| Compound | Symmetry | System | Method | Remark | Result | experiment |
|---|---|---|---|---|---|---|
| ordered Ga0.75Al0.25N | P3m1 | +1% equibiaxial strain in (10-10) | HSE06@PBE | - | computed minimum direct energy gap 3.454 eV | Ga0.75Al0.25N (alloy, P63mc): band gap = 3.95 eV (film, 106 nm, 300 K, spectroscopic ellipsometry) |
| scandium sesquitelluride | - | 2D slab, uniaxially strained by +2% along a shortest lattice vector | r²SCAN | doubtful | average electron effective mass 0.56 mₑ | - |
| ordered Zn2Sn0.5Si0.5O4 | I-4 | -1.5% equibiaxial strain in (110) | r²SCAN | - | minimum optical phonon frequency ω_min at the Γ point (imaginary modes negative) 76.40 cm^-1 | - |
| Al2Bi2Ga3N3 | R3m | - | GGA-PBEsol | doubtful | D(E) averaged from about 0.2 eV below to about 0.2 eV above EF 0.156 states/eV per atom | - |
| Mo2Ru2CP3 | P3m1 | - | r²SCAN | - | a 3.218 Å; c-axis length 11.77 Å; mass per unit volume 7.854 g/cm3; mean nearest-neighbour (NN) spacing 2.335 Å; distance from ruthenium to the closest atom in its first coordination shell 2.295 Å; longest Ru bond length in the first coordination shell 2.385 Å | - |
| BiKO2 | R-3m | - | PET-MAD-S 1.6 (machine-learned potential) | - | atomic volume 17.4 Å3/atom | BiKO2 (C2/c): volume = 18.92 Å³/atom (diffraction) |
| MgZnO2 | R-3m | +2.4% uniaxial strain along [0001] | GGA-PBE | - | atomic volume 10.0 Å3/atom | - |
| cubic lanthanum aluminium oxide | Pm-3m | [110] axis strained uniaxially by -1.5% | WC | doubtful | directional harmonic mean hole mass ⟨1/mh*⟩⁻¹ 0.904 mₑ | - |